Computed values

[GGA-PBEsol] AgAu (P4/mmm): volume = 17 Å³ per atom
[SCAN] (010) Zn2MgS3 surface (Cm, monoclinic), 11.5 Å thick film: ionization energy = 6.2 eV
[GGA-PBEsol] PdNi (P-6m2), (11-20) surface, 8.0 Å film: γ_surf = 1.9 J/m^2
[r²SCAN] (11-20) WNb2CN2 surface (P3m1, trigonal), 4.4 Å thick film: N(E) within ~0.2 eV of EF = 0.662 states/eV per atom
[PET-OMat-S (machine-learned potential)] PtSSe (P-3m1, trigonal), 2D form, 1L nanosheet (remark: doubtful: it includes the strain energy of another functional's geometry): heat of formation = -0.4 eV/atom
[GGA-PBEsol] WMoSi4, (100) film, about 8 Å thick ({001} on the underlying tetragonal axes), with As for the outermost Si: mean distance to the closest neighbouring atom = 2.609 Å, thickness between the outermost atoms = 6.768 Å, distance from a substituent to the closest unsubstituted atom of the slab = 2.671 Å
[r²SCAN] Pb, thin film exposing the (0001) face, ca. 15 Å thick, outermost lead exchanged for antimony: work function Φ = 4.6 eV
[GGA-PBEsol] Fe, thin film exposing the (001) face, ca. 10 Å thick, outermost iron exchanged for manganese: N(E) within ~0.2 eV of EF = 1.059 states/eV per atom, DOS spin polarization near EF = 42.76 %, maximum local spin moment = 3.534 Bohr magnetons
[r²SCAN] MoGe2, thin film exposing the (001) face, ca. 8 Å thick, outermost germanium exchanged for aluminum: work function Φ = 3.4 eV
[PET-OMAD-S (machine-learned potential)] Ta4NbWC2N4 (Imm2): bulk modulus K = 302 GPa
[r2SCAN+rVV10] tetragonal TiSrO3 (I4/mcm, tetragonal), tantalum-for-titanium substitution (Ta(Ti)), 1-in-8 replacement: calculated max. energy gap near EF = 2.468 eV, calculated energy separation between the highest filled and lowest empty states = 0.000 eV [lab value: undoped TiSrO3 (perovskite, I4/mcm): band gap 3.22 eV (single crystal, 8 K, photoluminescence)]
[r²SCAN] antiperovskite SnSr3O (Pm-3m, cubic), antimony-for-tin substitution (Sb(Sn)), 1-in-7 replacement: substitution energy = -0.5 eV
[LDA] zinc-blende GaN, oxygen-for-nitrogen substitution (O(N)), 1-in-16 replacement (remark: doubtful): substitution energy = -1.0 eV
[GGA-PBE] (11-20) wurtzite CdS surface, 6.3 Å thick film: γ_surf = 0.3 J/m^2
[PET-OMat-S (machine-learned potential)] (100) PbPdSr4 surface (Pmn21, orthorhombic), 5.3 Å thick film: γ_surf = 0.2 J/m^2
[GGA-PBE] gamma-MoC (P-6m2), (11-20) surface, 10.2 Å film: mean distance to the closest neighbouring atom = 2.137 Å, film thickness measured between the outermost atomic centers = 8.562 Å, shortest nearest-neighbor distance = 2.032 Å
[GGA-PBEsol] La5YO9 (R3), neutral O vacancy (site 5 of 5), 30-atom cell: average outward breathing displacement of the defect's nearest neighbours = 0.064 Å, largest displacement of a host atom = 0.162 Å
[PET-OMat-S (machine-learned potential)] LiAgTa2O6 (R3), neutral Ta vacancy (site 2 of 2), 40-atom cell, from the pure elements: E_form = 13.0 eV
[HSE03] ordered CdS0.25Se0.75 (Cm, monoclinic): calculated max. energy gap near EF = 1.523 eV, calculated energy separation between the highest filled and lowest empty states = 1.523 eV
[GGA-PBE] AlB2-type HfB2 (P6/mmm, hexagonal), nitrogen-for-boron substitution (N(B)), 1-in-16 doping, with +1.6% equibiaxial strain parallel to (0001): N(E) within ~0.4 eV of EF = 0.197 states/eV per atom
[MACE-MPA-0 (machine-learned potential)] Zn2MgO3 (P1, triclinic), neutral vacant oxygen site (Vac(O)) (site 2 of 6), 24-atom cell, μi = μi(pure element): E_form = 4.6 eV
[PET-OMAD-S (machine-learned potential)] ordered Sn0.125Si0.875 (P-43m, cubic): volume = 22 Å³ per atom
[optB88-vdW] MoWS2Se2 (Pm, monoclinic) (remark: doubtful: it includes the strain energy of another functional's geometry): heat of formation = -0.8 eV/atom
[mBJ] ordered Hf0.5Zr0.5O2 (Pban, orthorhombic): calculated max. energy gap near EF = 5.363 eV, calculated energy separation between the highest filled and lowest empty states = 5.363 eV